Simulation summary

compound & symmetry & system & theory & remark & result & observed \\
\hline
rhombohedral AgTaO$_{3}$ & #161 & - & vdW-DF2 & - & computed minimum direct band gap 2.23 eV & - \\
Nb$_{2}$AlC MAX phase & - & - & revPBE+D3 & - & isotropic modulus of rigidity 128 GPa; effective isotropic Young modulus Y 316 GPa; Poisson's ratio (polycrystalline average) 0.230; second-order elastic constant C$_{11}$ 343 GPa; second-order elastic constant C$_{12}$ 109 GPa; second-order elastic constant C$_{13}$ 132 GPa & shear modulus 117 GPa, Young's modulus 294 GPa (ceramic), Poisson's ratio 0.21 \\
NdPO4 & P21/c & - & MS2 & - & mean atomic volume 12 A^3/atom & volume 12.14 Å³/atom (diffraction) \\
NaVSi$_{2}$O$_{6}$ pyroxene & - & - & BLYP & - & second-order elastic constant C$_{33}$ 254 GPa; second-order elastic constant C$_{44}$ 61.5 GPa; second-order elastic constant C$_{66}$ 84.7 GPa & - \\
CsMnBr3 & P63/mmc & - & rev-vdW-DF2 & - & a-axis lattice constant 7.570 Å; length of lattice vector c 6.366 Å & a = 7.618 Å (CsNiCl3 type) \\
Mg7Si4O14(OH)2 & C2 & - & DFT (PBE) & in the model cell's axes, which needn't be the real crystal's & second-order elastic constant C$_{11}$ 233 GPa; second-order elastic constant C$_{12}$ 59.0 GPa; second-order elastic constant C$_{13}$ 78.6 GPa; second-order elastic constant C$_{33}$ 257 GPa; second-order elastic constant C$_{44}$ 79.6 GPa; second-order elastic constant C$_{66}$ 75.3 GPa & - \\
Pt3 Ta1 & #11 & - & AM05 & - & a-axis lattice constant 4.860 Å; unit-cell edge length b 5.525 Å; length of lattice vector c 9.256 Å; β angle 100.63 degrees & - \\
wolframite-type MgWO4 & P2/c & - & DFT (PBE) & of the electrons alone, at long wavelengths & refraction index 2.08; birefringence 0.227 & refractive index 2.016 (at 1064 nm, middle principal value, prisms) \\
KAsSe2 & Cc & on the r2SCAN+rVV10 structure & DD-RSH-CAM with spin-orbit coupling & - & computed minimum direct band gap 2.94 eV & - \\
Rb1 Se2 Tb1 & #166 & - & DFT (r2SCAN) & - & mean atomic volume 31 A^3/atom & volume 30.37 Å³/atom (153 K, diffraction) \\
H62 Mg48 O147 Si34 & #6 & - & DFT-LDA & - & isotropic modulus of rigidity 43.2 GPa; effective isotropic Young modulus Y 109 GPa; Poisson's ratio (polycrystalline average) 0.260; second-order elastic constant C$_{11}$ 121 GPa; second-order elastic constant C$_{12}$ 23.4 GPa; second-order elastic constant C$_{13}$ 24.6 GPa & - \\
CoPt3 & Pm-3m & - & DFT (r2SCAN) & - & a-axis lattice constant 3.871 Å & a = 3.831 Å (ordered Cu3Au type) \\
Lu1 Si1 & #63 & - & vdW-DF-cx & - & mean atomic volume 20 A^3/atom & - \\
Bi1 O12 Pb3 V3 & #9 & with r2SCAN cell and atomic positions & hybrid DFT (HSE06) & - & computed VBM–CBM gap 3.7 eV & - \\
monoclinic As$_{2}$Te$_{3}$ & - & - & r2SCANh, Reuss's bound, as under hydrostatic pressure & - & compression modulus 13 GPa & bulk modulus 24 GPa (powder, high-pressure X-ray diffraction) \\
C15 LuFe$_{2}$ & - & - & optB88-vdW & - & a-axis lattice constant 7.092 Å & a = 7.217 Å \\
Heusler Mn$_{2}$VAl & - & - & r2SCAN0 & - & spin magnetic moment μ$_{S}$ on the manganese atom 4.05 μB; spin magnetic moment μ$_{S}$ on the vanadium atom 2.62 μB & ordered moment 1.5 μB (L21, for Mn, 298 K, neutron powder diffraction), ordered moment 0.9 μB (for V, by neutron diffraction) \\
Heusler Ru$_{2}$MnGe & - & - & DFT (PBE) & - & mean atomic volume 14 A^3/atom & - \\
CuCrO2 & R-3m & - & HSEsol, Reuss's bound, as under hydrostatic pressure & - & compression modulus 171 GPa & bulk modulus 156 GPa (delafossite, powder, 298 K, 3rd-order Birch-Murnaghan fit, high-pressure XRD) \\
Rh2 Si1 & #62 & - & rev-vdW-DF2 & - & magnetic moment per atom 0.0 μB per atom & - \\
BaSnS2 & P21/c & on the r2SCAN+rVV10 structure & LC-ωPBE & - & computed VBM–CBM gap 6.7 eV & band gap 2.4 eV (monoclinic) \\
In1 K1 O6 Te2 & #62 & - & DFT (PBE) & - & mean atomic volume 17 A^3/atom & volume 16.01 Å³/atom (298 K, diffraction) \\
orthorhombic WTe$_{2}$ & - & - & PBEsol, harmonic, on the crystal relaxed again in that & without LO-TO splitting & top zone-centre optical mode 237 cm-1 & - \\
B2 Bi4 O9 & #14 & - & revPBE+D3 & - & high-frequency dielectric constant ε$_{∞}$ 5.50 & - \\
Er1 Pt3 & #221 & - & optB88-vdW & - & E$_{f}$ -1.1 eV per atom & formation enthalpy -370 kJ/mol (give or take 0.019, by direct synthesis calorimetry) \\
rutile GeO$_{2}$ & - & - & vdW-DF2 & - & a-axis lattice constant 4.568 Å; length of lattice vector c 2.966 Å & a = 4.396 Å (298 K, X-ray powder diffraction) \\
A15 V$_{3}$Sn & #223 & - & SCAN & - & E$_{f}$ -0.2 eV per atom & formation enthalpy -66.9 kJ/mol, or -0.173 eV/atom (cubic, 298 K) \\
Cr2 N1 & #162 & - & vdW-DF-cx & - & a-axis lattice constant 4.736 Å; length of lattice vector c 4.360 Å & a = 4.76, c = 4.438 Å (hexagonal) \\
body-centered cubic Ta & - & - & DFT (PBEsol) & - & magnetic moment per atom 0.0 μB per atom & - \\
Ag7 P3 Pb1 S12 & #14 & - & HSE06, corrected for spin-orbit coupling & it relaxed far from the starting structure & computed minimum direct band gap 2.56 eV & - \\
K1 Nb3 O8 & #63 & - & r2SCAN+D3 & - & a-axis lattice constant 3.791 Å; unit-cell edge length b 21.195 Å; length of lattice vector c 8.913 Å & a = 3.799, b = 21.16, c = 8.903 Å (diffraction, on the paper's own axes) \\
Eu3 In2 P4 & #58 & - & B3LYP & - & magnetic moment per atom 2.3 μB per atom & - \\